Relaxed structures from a DFT study of interstitial O in MoSe2 (P63/mmc)

They can include metastable forms and reference structures, such as a clean host or a free molecule. Learned potentials proposed many of the starting structures, and made any amorphous part.

A periodic cell (Mo18OSe36, charge -2), relaxed in HSE06:
55
Lattice="9.916 0 0 4.958 8.5875 0 0 0 13.0926" pbc="T T T"
Se 1.752 1.012 1.598
Se 4.966 0.963 1.599
Se 8.16 1.007 1.569
Se 3.308 3.824 1.607
Se 6.644 3.836 1.635
Se 9.914 3.829 1.579
Se 4.953 6.562 1.575
Se 8.277 6.673 1.584
Se 11.544 6.662 1.615
Mo 3.366 1.941 3.258
Mo 6.571 1.927 3.258
Mo 9.904 2.003 3.258
Mo 4.958 4.72 3.257
Mo 11.535 4.739 3.258
Mo 8.344 4.811 3.257
Mo 6.683 7.58 3.254
Mo 9.883 7.63 3.253
Mo 13.152 7.597 3.254
O 4.957 8.586 3.25
Se 1.753 1.009 4.917
Se 4.968 0.953 4.913
Se 8.168 1.009 4.937
Se 3.314 3.822 4.909
Se 6.647 3.834 4.88
Se 9.914 3.83 4.934
Se 4.949 6.565 4.94
Se 8.279 6.675 4.927
Se 11.544 6.665 4.895
Se 3.307 1.911 8.159
Se 6.608 1.914 8.16
Se 9.912 1.908 8.164
Se 4.957 4.769 8.162
Se 8.259 4.77 8.161
Se 11.573 4.771 8.171
Se 6.609 7.631 8.168
Se 9.913 7.636 8.17
Se 13.227 7.635 8.164
Mo 1.66 0.963 9.804
Mo 4.956 0.968 9.803
Mo 8.266 0.956 9.802
Mo 3.317 3.808 9.805
Mo 6.614 3.821 9.804
Mo 9.911 3.82 9.803
Mo 4.959 6.681 9.806
Mo 8.266 6.672 9.806
Mo 11.578 6.69 9.804
Se 6.611 1.911 11.445
Se 9.912 1.908 11.444
Se 4.96 4.766 11.448
Se 8.262 4.765 11.448
Se 11.571 4.77 11.436
Se 6.609 7.632 11.442
Se 9.915 7.639 11.439
Se 13.226 7.638 11.445
Se 3.31 1.908 11.45

A periodic cell (Mo18OSe36, charge +2), relaxed in HSE06 with forces of up to 0.15 eV/Å left:
55
Lattice="9.916 0 0 4.958 8.5875 0 0 0 13.0926" pbc="T T T"
Se 1.654 0.949 1.617
Se 4.954 0.947 1.632
Se 8.26 0.948 1.616
Se 3.307 3.817 1.622
Se 6.612 3.817 1.621
Se 4.959 6.672 1.625
Se 8.263 6.672 1.624
Se 11.568 6.672 1.623
Se 9.915 3.825 1.663
Mo 3.292 1.906 3.26
Mo 6.608 1.906 3.255
Mo 9.911 1.875 3.26
Mo 4.956 4.756 3.263
Mo 8.226 4.779 3.276
Mo 11.599 4.777 3.274
Mo 6.613 7.627 3.253
Mo 9.912 7.616 3.264
Mo 13.213 7.625 3.252
Se 9.917 3.825 4.849
Se 1.661 0.932 4.892
Se 8.248 0.932 4.885
Se 4.957 0.952 4.89
Se 3.32 3.811 4.905
Se 6.596 3.807 4.905
Se 4.959 6.677 4.889
Se 8.253 6.694 4.905
Se 11.579 6.691 4.903
Se 9.929 2.654 7.101
Se 3.245 1.862 8.224
Se 6.659 1.86 8.231
Se 4.959 4.762 8.209
Se 8.173 4.832 8.191
Se 11.658 4.833 8.194
Se 9.917 7.634 8.193
Se 6.568 7.664 8.214
Se 13.258 7.663 8.233
O 9.919 1.699 8.893
Mo 9.928 3.633 9.678
Mo 4.951 0.933 9.846
Mo 3.312 3.791 9.832
Mo 6.615 3.791 9.831
Mo 8.241 6.708 9.841
Mo 11.583 6.699 9.848
Mo 1.614 0.916 9.923
Mo 8.302 0.927 9.926
Mo 4.968 6.674 9.875
Se 8.33 4.719 11.375
Se 11.505 4.707 11.382
Se 3.3 1.885 11.498
Se 6.6 1.881 11.496
Se 4.963 4.73 11.486
Se 6.623 7.602 11.539
Se 9.911 7.613 11.485
Se 13.211 7.604 11.524
Se 9.916 1.915 11.598

A periodic cell (Mo18OSe36, charge +1, net moment 1 μB), relaxed in HSE06:
55
Lattice="9.916 0 0 4.958 8.5875 0 0 0 13.0926" pbc="T T T"
Se 1.671 0.94 1.571
Se 8.242 0.94 1.572
Se 4.953 0.951 1.601
Se 3.313 3.821 1.592
Se 6.605 3.819 1.591
Se 9.916 3.821 1.612
Se 4.959 6.669 1.592
Se 8.27 6.673 1.587
Se 11.56 6.674 1.588
Mo 3.295 1.91 3.227
Mo 6.605 1.909 3.224
Mo 9.912 1.855 3.194
Mo 4.956 4.759 3.24
Mo 8.227 4.775 3.236
Mo 11.597 4.774 3.234
Mo 6.62 7.62 3.214
Mo 9.911 7.618 3.237
Mo 13.206 7.618 3.215
Se 1.662 0.922 4.839
Se 8.25 0.924 4.834
Se 9.919 3.789 4.784
Se 4.956 0.958 4.864
Se 3.314 3.817 4.878
Se 6.604 3.811 4.879
Se 4.96 6.685 4.858
Se 8.255 6.685 4.875
Se 11.576 6.686 4.873
Se 9.926 2.542 6.928
Se 4.957 4.742 8.247
Se 9.916 7.615 8.225
Se 3.238 1.875 8.252
Se 6.667 1.876 8.255
Se 8.273 4.744 8.267
Se 11.558 4.745 8.27
Se 6.582 7.663 8.253
Se 13.25 7.657 8.256
O 9.914 1.865 8.891
Mo 4.956 0.932 9.861
Mo 1.582 0.968 9.93
Mo 8.331 0.966 9.927
Mo 9.919 3.726 9.938
Mo 3.298 3.79 9.879
Mo 6.627 3.792 9.88
Mo 4.966 6.668 9.884
Mo 8.264 6.682 9.878
Mo 11.572 6.681 9.878
Se 3.297 1.871 11.513
Se 6.609 1.869 11.51
Se 4.96 4.739 11.513
Se 8.273 4.761 11.517
Se 11.562 4.757 11.516
Se 6.617 7.62 11.524
Se 9.916 7.623 11.507
Se 13.218 7.617 11.519
Se 9.909 1.884 11.662

A periodic cell (Mo18OSe36), relaxed in DD-RSH-CAM with forces of up to 0.23 eV/Å left:
55
Lattice="9.916 0 0 4.958 8.5875 0 0 0 13.0926" pbc="T T T"
Se 4.963 0.944 1.62
Se 1.754 1.015 1.58
Se 8.158 1.022 1.568
Se 3.3 3.825 1.618
Se 6.623 3.825 1.614
Se 9.919 3.839 1.599
Se 4.963 6.556 1.569
Se 8.282 6.672 1.596
Se 11.567 6.678 1.587
Mo 3.333 1.923 3.257
Mo 6.577 1.93 3.257
Mo 9.918 1.977 3.259
Mo 4.96 4.728 3.258
Mo 8.28 4.781 3.258
Mo 11.554 4.79 3.258
Mo 6.673 7.599 3.257
Mo 9.925 7.606 3.257
Mo 13.162 7.598 3.255
O 4.956 8.584 3.256
Se 4.962 0.943 4.894
Se 1.762 1.014 4.939
Se 8.16 1.02 4.942
Se 3.3 3.826 4.896
Se 6.623 3.825 4.901
Se 9.92 3.838 4.918
Se 4.963 6.557 4.947
Se 8.282 6.671 4.919
Se 11.569 6.678 4.925
Se 3.308 1.91 8.166
Se 6.608 1.909 8.165
Se 9.916 1.908 8.166
Se 4.958 4.77 8.165
Se 8.262 4.77 8.167
Se 11.567 4.771 8.166
Se 6.609 7.634 8.166
Se 9.916 7.633 8.168
Se 13.223 7.635 8.167
Mo 1.657 0.959 9.803
Mo 4.963 0.958 9.804
Mo 8.267 0.959 9.803
Mo 3.31 3.821 9.803
Mo 6.612 3.819 9.803
Mo 9.919 3.819 9.804
Mo 4.962 6.682 9.803
Mo 8.266 6.683 9.802
Mo 11.573 6.684 9.803
Se 3.308 1.91 11.44
Se 6.609 1.909 11.441
Se 9.916 1.907 11.44
Se 4.957 4.768 11.441
Se 8.262 4.771 11.438
Se 11.568 4.771 11.439
Se 6.61 7.634 11.44
Se 9.915 7.631 11.44
Se 13.223 7.634 11.44

A periodic cell (Mo18OSe36, charge -1, net moment 1 μB), relaxed in DD-RSH-CAM with forces of up to 0.19 eV/Å left:
55
Lattice="9.916 0 0 4.958 8.5875 0 0 0 13.0926" pbc="T T T"
Se 1.757 1.015 1.586
Se 4.967 0.953 1.612
Se 8.163 1.009 1.572
Se 3.302 3.829 1.616
Se 6.634 3.831 1.626
Se 9.917 3.833 1.592
Se 4.957 6.564 1.574
Se 8.281 6.672 1.593
Se 11.554 6.67 1.601
Mo 3.348 1.931 3.257
Mo 6.572 1.93 3.257
Mo 9.92 1.985 3.257
Mo 4.958 4.72 3.258
Mo 8.313 4.794 3.257
Mo 11.535 4.768 3.258
Mo 6.682 7.599 3.255
Mo 9.903 7.615 3.256
Mo 13.154 7.595 3.256
O 14.87 8.582 3.254
Se 4.967 0.949 4.901
Se 1.757 1.012 4.927
Se 8.165 1.009 4.937
Se 3.304 3.827 4.899
Se 6.635 3.83 4.889
Se 9.917 3.833 4.923
Se 4.955 6.566 4.943
Se 8.281 6.672 4.918
Se 11.554 6.671 4.911
Se 3.308 1.91 8.165
Se 6.608 1.911 8.165
Se 9.915 1.908 8.166
Se 4.958 4.77 8.164
Se 8.262 4.771 8.168
Se 11.569 4.771 8.167
Se 6.609 7.634 8.166
Se 9.916 7.634 8.168
Se 13.223 7.634 8.166
Mo 1.657 0.959 9.804
Mo 4.962 0.96 9.804
Mo 8.267 0.958 9.803
Mo 3.312 3.82 9.803
Mo 6.612 3.82 9.804
Mo 9.919 3.819 9.804
Mo 4.961 6.682 9.805
Mo 8.266 6.683 9.803
Mo 11.574 6.684 9.804
Se 3.308 1.909 11.442
Se 6.61 1.909 11.443
Se 9.915 1.906 11.442
Se 4.958 4.767 11.443
Se 8.262 4.77 11.44
Se 11.57 4.77 11.44
Se 6.61 7.633 11.442
Se 9.916 7.634 11.441
Se 13.223 7.634 11.442

A periodic cell (Mo18OSe36, charge -2), relaxed in DD-RSH-CAM:
55
Lattice="9.916 0 0 4.958 8.5875 0 0 0 13.0926" pbc="T T T"
Se 1.752 1.011 1.596
Se 4.966 0.963 1.6
Se 8.161 1.007 1.567
Se 3.308 3.825 1.608
Se 6.644 3.836 1.634
Se 9.914 3.828 1.579
Se 4.953 6.563 1.573
Se 8.276 6.673 1.583
Se 11.546 6.663 1.613
Mo 3.362 1.939 3.258
Mo 6.574 1.926 3.258
Mo 9.904 2.001 3.258
Mo 4.958 4.723 3.257
Mo 11.534 4.74 3.258
Mo 8.342 4.811 3.257
Mo 6.681 7.581 3.254
Mo 9.884 7.628 3.253
Mo 13.155 7.598 3.254
O 4.957 8.587 3.25
Se 1.752 1.009 4.92
Se 4.968 0.953 4.912
Se 8.168 1.008 4.939
Se 3.314 3.822 4.909
Se 6.647 3.834 4.881
Se 9.914 3.83 4.935
Se 4.949 6.566 4.943
Se 8.278 6.675 4.927
Se 11.546 6.666 4.897
Se 3.308 1.911 8.158
Se 6.607 1.914 8.158
Se 9.911 1.908 8.163
Se 4.957 4.769 8.161
Se 8.259 4.769 8.16
Se 11.573 4.771 8.17
Se 6.608 7.631 8.167
Se 9.913 7.636 8.169
Se 13.227 7.635 8.163
Mo 1.66 0.963 9.804
Mo 4.956 0.968 9.803
Mo 8.266 0.957 9.802
Mo 3.317 3.808 9.805
Mo 6.614 3.821 9.804
Mo 9.911 3.82 9.803
Mo 4.959 6.68 9.806
Mo 8.266 6.672 9.806
Mo 11.578 6.69 9.804
Se 6.61 1.911 11.447
Se 9.912 1.907 11.444
Se 8.262 4.764 11.449
Se 11.571 4.77 11.437
Se 6.609 7.631 11.443
Se 9.915 7.639 11.44
Se 13.226 7.638 11.446
Se 3.31 1.908 11.451
Se 4.96 4.766 11.45

A periodic cell (Mo18OSe36, charge +2), relaxed in DD-RSH-CAM with forces of up to 0.21 eV/Å left:
55
Lattice="9.916 0 0 4.958 8.5875 0 0 0 13.0926" pbc="T T T"
Se 1.655 0.949 1.614
Se 4.954 0.947 1.631
Se 8.259 0.948 1.614
Se 3.307 3.817 1.621
Se 6.612 3.818 1.62
Se 4.959 6.672 1.624
Se 8.263 6.672 1.623
Se 11.568 6.672 1.622
Se 9.916 3.825 1.663
Mo 3.292 1.906 3.26
Mo 6.608 1.905 3.255
Mo 9.911 1.873 3.258
Mo 4.955 4.756 3.263
Mo 8.225 4.779 3.277
Mo 11.599 4.777 3.274
Mo 6.613 7.627 3.253
Mo 9.913 7.616 3.264
Mo 13.212 7.625 3.252
Se 9.918 3.822 4.848
Se 1.661 0.932 4.892
Se 8.249 0.933 4.885
Se 4.957 0.952 4.891
Se 3.321 3.812 4.905
Se 6.596 3.807 4.906
Se 4.96 6.678 4.89
Se 8.253 6.694 4.906
Se 11.579 6.691 4.905
Se 9.93 2.647 7.1
Se 3.244 1.861 8.223
Se 6.659 1.859 8.23
Se 4.959 4.762 8.208
Se 8.176 4.83 8.192
Se 11.656 4.831 8.194
Se 9.917 7.634 8.191
Se 6.567 7.665 8.213
Se 13.258 7.663 8.233
O 9.919 1.702 8.897
Mo 9.928 3.632 9.681
Mo 4.951 0.933 9.845
Mo 3.313 3.79 9.832
Mo 6.615 3.79 9.831
Mo 8.242 6.71 9.841
Mo 11.581 6.699 9.849
Mo 1.611 0.918 9.922
Mo 8.305 0.93 9.924
Mo 4.968 6.675 9.874
Se 8.331 4.719 11.375
Se 11.504 4.707 11.383
Se 3.299 1.884 11.498
Se 6.601 1.88 11.495
Se 4.963 4.73 11.487
Se 6.623 7.603 11.538
Se 9.91 7.614 11.486
Se 13.211 7.605 11.523
Se 9.916 1.915 11.604

A periodic cell (Mo18OSe36, charge +1, net moment 1 μB), relaxed in DD-RSH-CAM with forces of up to 0.16 eV/Å left:
55
Lattice="9.916 0 0 4.958 8.5875 0 0 0 13.0926" pbc="T T T"
Se 1.673 0.94 1.57
Se 8.241 0.939 1.571
Se 4.953 0.951 1.601
Se 3.313 3.822 1.592
Se 6.606 3.82 1.591
Se 9.916 3.821 1.613
Se 4.959 6.67 1.592
Se 8.27 6.673 1.587
Se 11.56 6.674 1.588
Mo 3.294 1.91 3.229
Mo 6.605 1.908 3.226
Mo 9.913 1.853 3.192
Mo 4.956 4.759 3.241
Mo 8.227 4.775 3.238
Mo 11.597 4.774 3.236
Mo 6.621 7.62 3.215
Mo 9.91 7.618 3.239
Mo 13.205 7.618 3.216
Se 1.661 0.923 4.841
Se 8.251 0.925 4.835
Se 9.919 3.786 4.785
Se 4.956 0.959 4.865
Se 3.315 3.817 4.88
Se 6.604 3.811 4.881
Se 4.96 6.685 4.86
Se 8.255 6.685 4.878
Se 11.576 6.686 4.875
Se 9.926 2.542 6.932
Se 3.236 1.875 8.25
Se 4.957 4.742 8.244
Se 9.916 7.614 8.223
Se 6.582 7.663 8.25
Se 6.668 1.875 8.253
Se 8.274 4.743 8.266
Se 11.557 4.744 8.269
Se 13.25 7.658 8.253
O 9.914 1.866 8.894
Mo 4.956 0.932 9.859
Mo 1.579 0.969 9.928
Mo 8.334 0.967 9.925
Mo 9.919 3.723 9.938
Mo 3.299 3.79 9.878
Mo 6.627 3.792 9.878
Mo 4.966 6.668 9.882
Mo 8.263 6.683 9.877
Mo 11.573 6.682 9.877
Se 3.296 1.87 11.511
Se 6.61 1.868 11.508
Se 4.96 4.739 11.513
Se 8.273 4.761 11.516
Se 11.561 4.757 11.515
Se 6.617 7.621 11.523
Se 9.916 7.623 11.507
Se 13.218 7.618 11.518
Se 9.909 1.883 11.667
